First-principles data

PET-OMAD-S+D3(BJ) (machine-learned potential) run on anatase-type SnO2 (space group I41/amd) finished: average volume per atom = 13.5 Å3/atom; vs measured: SnO2 (P42/mnm): volume 11.91 Å³/atom (diffraction)
GFN1-xTB (tight binding) run on Si₂GeSn (space group Pmm2), under biaxial strain of -1.6% in the (001) plane finished: average volume per atom = 24.3 Å3/atom